At the SG4 level, CdHg5S2Te4 [No. 156] shows a mean atomic volume of 31.3 Å3/atom.
At the r²SCAN level, Sc4Sb3Se [No. 65] shows a mean atomic volume of 24.3 Å3/atom.
At the PBEsol level, Sr3MnN3 [No. 176] (without spin polarization) shows a mean atomic volume of 18.6 Å3/atom.
At the r²SCAN level, Cs3MoO8 [No. 121] shows a mean atomic volume of 19.0 Å3/atom.
At the PBEsol level, C15 NbCo2 [Fd-3m] shows a mean atomic volume of 12.2 Å3/atom. Experiment gives it a volume of 12.95 Å³/atom (diffraction).
At the PBEsol level, Mn2InN [P63/mmc] (remark: not the ground state) shows a mean atomic volume of 11.9 Å3/atom.
At the r²SCAN level, USbTe [No. 139] shows a mean atomic volume of 29.4 Å3/atom. In experiments on USbTe (P4/nmm), the volume is 28.15 Å³/atom (diffraction).
At the r²SCAN level, Sc2InB2N5 [P-1] shows a mean atomic volume of 10.8 Å3/atom.
According to SevenNet-0 (machine-learned potential), Ir3CuAl4 [No. 123] has a mean atomic volume of 13.6 Å3/atom.
According to MACE-MPA-0 (machine-learned potential), InCr4NiSe8 [F-43m] (+2.25% uniaxial strain along [001]) has a mean atomic volume of 21.4 Å3/atom.
According to PBEsol, SrMg2Te3 [No. 164] has a mean atomic volume of 29.0 Å3/atom.
At the PET-OMat-S (machine-learned potential) level, Ti2Pd2GaSb [No. 40] shows a mean atomic volume of 18.9 Å3/atom.